{"formula": "Pd2SeI2", "sg": "I41/amd, no. 141", "xc": "HSE06", "calculated band gap [eV]": 1.50}
{"formula": "Ga2Se2S", "sg": "Cc, no. 9", "xc": "HSE06", "calculated band gap [eV]": 2.26}
{"formula": "alpha-platinum(IV) oxide", "sg": "P-3m1, no. 164", "lab value": "PtO2 (P-3m1): band gap 1.8 eV (nanostructure, quoted from Jin et al.)", "xc": "HSE06", "calculated band gap [eV]": 2.97}
{"formula": "Cs2BaTe2", "sg": "C2/c, no. 15", "xc": "r2SCAN", "calculated band gap [eV]": 2.33}
{"formula": "lithium cesium sulfate", "sg": "F-43m, no. 216", "xc": "HSE06", "calculated band gap [eV]": 7.07}
{"formula": "sodium peroxide", "sg": "Pa-3, no. 205", "xc": "HSE06", "calculated band gap [eV]": 4.72}
{"formula": "HfZrS6", "sg": "Pm, no. 6", "xc": "HSE06", "calculated band gap [eV]": 1.95}
{"formula": "ZnIn2Te4", "sg": "R3m", "lab value": "ZnIn2Te4 (I-4): band gap 1.4 eV (indirect, photoconductivity)", "xc": "r2SCAN+rVV10", "calculated band gap [eV]": 0.53}
{"formula": "Ra2LaBiO6", "sg": "C2/m, no. 12", "xc": "HSE06", "calculated band gap [eV]": 3.55}
{"formula": "β-Ga2Se3", "sg": "Cc", "lab value": "band gap 1.96 eV (β, 300 K, indirect, electroabsorption)", "xc": "HSE06", "calculated band gap [eV]": 2.14}
{"formula": "Pd3In7", "sg": "Im-3m, no. 229", "xc": "PBE", "calculated band gap [eV]": 0.00}
{"formula": "ThNi9Si4", "sg": "I41/amd, no. 141", "xc": "r2SCAN", "calculated band gap [eV]": 0.00}